Calculated properties

revTPSS run on vysotskite (palladium(II) sulfide) in P4_2/m finished: computed direct band gap = 0.19 eV; vs measured: optical gap = 1.6 eV (at an unstated temperature)